Q: What does MACE-MPA-0 (machine-learned potential) give for LaY3Lu4O12 (lanthanum yttrium lutetium oxide) in No. 6?
A: The volume is 13.9 Å³ per atom.

Q: What does HSE give for MgCdZnSe3 (magnesium cadmium zinc selenide) in No. 156?
A: The volume is 26.1 Å³ per atom.

Task: estimate the PET-OMat-S (machine-learned potential) result for intermetallic Ba4PdRh7Cd4 in No. 8.
Answer: volume 26.6 Å³ per atom

Task: estimate the r²SCAN result for intermetallic Ti3FeRh2 in No. 123.
Answer: volume 14.1 Å³ per atom

Q: What does HSE give for intermetallic CuRu5Pt2Zn2 in No. 5?
A: The volume is 13.7 Å³ per atom.

Q: What does PET-MAD-S 1.6 (machine-learned potential) give for KAgF3 (potassium silver fluoride) in No. 62?
A: The volume is 15.9 Å³ per atom.
Experimentally, it has a volume of 16.09 Å³/atom (293 K, diffraction).

Q: What does GGA-PBEsol give for SrCa2Mg2Ga2 in R-3m?
A: The volume is 27.5 Å³ per atom.

Task: estimate the PET-MAD-S 1.6 (machine-learned potential) result for Rb2AgCl7 (rubidium silver chloride) in No. 12.
Answer: volume 30.7 Å³ per atom

Q: What does r²SCAN give for Nb4MoNi in P4/mmm?
A: The volume is 16.4 Å³ per atom.

Q: What does GGA-PBEsol give for Ge2Pt3Si2 in No. 12?
A: The volume is 16.4 Å³ per atom.

Task: estimate the SevenNet-0+D3(BJ) (machine-learned potential) result for Mo3Zn2N in P4132.
Answer: volume 12.8 Å³ per atom

Q: What does MACE-MPA-0 (machine-learned potential) give for TiZrO (titanium zirconium oxide) in No. 156?
A: The volume is 14.3 Å³ per atom.